compound & space group & system & method & remark & result & expt. \\
\hline
hexagonal gallium phosphide & - & - & OFR2 & - & cell volume per atom 20 Å^3/atom & GaP (F-43m): volume 20.24 Å³/atom (diffraction) \\
rock-salt lead selenide & - & - & PBEsol & - & a-axis length 6.102 Å; density 8.368 g/cm3; mean nearest-neighbour distance 3.051 Å; avg. distance from Se to its 6 NNs 3.051 Å & a = 6.124 Å (halite, 298 K), density 8.15 g/cm³ (300 K) \\
tetragonal VBi2SbO8 & I-4, no. 82 & 1 + 1 superlattice & HSE06 & - & cell volume per atom 13 Å^3/atom & - \\
cubic Ag3Pt & Pm-3m, no. 221 & - & PBEsol & doubtful: two programs disagree under PBEsol & refractive index at a wavelength of 193 nm 1.214 & - \\
SrCaF4 & P4/nmm & 2 + 2 superlattice & DD-PBE0 & - & calculated band gap 12.2 eV & - \\
hexagonal In4NiCuAg2 & P-6m2, no. 187 & 1 + 1 superlattice & r2SCAN & - & density 8.820 g/cm3; mean nearest-neighbour distance 2.761 Å; a-axis length 3.165 Å; c-axis lattice parameter 17.30 Å; avg. distance from Cu to its 6 NNs 2.736 Å; avg. distance from Ni to its 6 NNs 2.640 Å & - \\
rhombohedral TaSeS & R3m, no. 160 & 4 + 4 superlattice & LDA & - & average DOS within approximately ±0.4 eV of the Fermi level 0.655 states/eV per atom & - \\
Ni3GaTe2 & - & sheet, two layers, turned 180°, Te over Te & HISS & - & average DOS within approximately ±0.2 eV of the Fermi level 0.374 states/eV per atom & - \\
hexagonal InKO2 & P6_3/mmc, no. 194 & - & mBJ & - & strong optical absorption onset E_onset at 10 μm⁻¹ 5.132 eV; reflectance R at λ = 589 nm 7.267 %; refractive index at a wavelength of 589 nm 1.738; extinction coefficient k at 589 nm 0.000; refractive index at a wavelength of 193 nm 1.906; extinction coefficient k at 193 nm 0.356 & - \\
Te2As2S & - & 2D sheet, two layers, turned 180°, Te over S & LDA & - & conduction band minimum below the vacuum level 4.3 eV & - \\
rhombohedral Ga4AsPSb2 & R-3m, no. 166 & 2 + 2 superlattice & MACE-MPA-0 (machine-learned potential) & - & C44 37.07 GPa; polycrystalline Poisson's ratio ν (Hill average) 0.302; longitudinal sound velocity v_l (polycrystalline) 3.722 km s⁻¹; transverse sound velocity v_t of the polycrystalline aggregate 1.981 km s⁻¹; Debye temperature (elastic) 239.4 K & - \\
rhombohedral Cd3Tl3Zr & R-3m, no. 166 & 1 + 1 superlattice & r2SCAN & - & density 9.730 g/cm3; mean nearest-neighbour distance 3.122 Å; a-axis length 6.244 Å; c-axis lattice parameter 15.79 Å; avg. distance from Tl to its 10 NNs 3.149 Å; avg. distance from Cd to its 10 NNs 3.163 Å & - \\
orthorhombic PdNiNb & Pmmm, no. 47 & 1 + 1 superlattice & TPSS & - & calculated band gap 0.0 eV & - \\
Ca4CdPb2 & R-3m & - & OFR2 & doubtful: it includes the strain energy of another functional's geometry & enthalpy of formation -0.5 eV/atom & - \\
Rh2AlIn & R-3m & 4 + 4 superlattice & MACE-MPA-0 (machine-learned potential) & - & enthalpy of formation -0.7 eV/atom & - \\
TaPtSe4 & P-3m1 & 1 + 1 superlattice & optB88-vdW & - & cell volume per atom 23 Å^3/atom & - \\